First-principles data

Q: What does mTASK give for hexagonal molybdenum(IV) selenide in P6̄m2, hexagonal (under 1 GPa) (remark: doubtful)?
A: The conduction-band effective mass is 0.82 mₑ.
Measurements on MoSe2 (1H monolayer, P63/mmc) find an electron mass of 0.8 m_e (monolayer, temperature dependence of Shubnikov-de Haas oscillation amplitude).

Task: estimate the HSE06+D3 result for triclinic C₁₆H₄Cl₄N₄ in P1̄, triclinic (under 4 GPa).
Answer: conduction-band effective mass 1.32 mₑ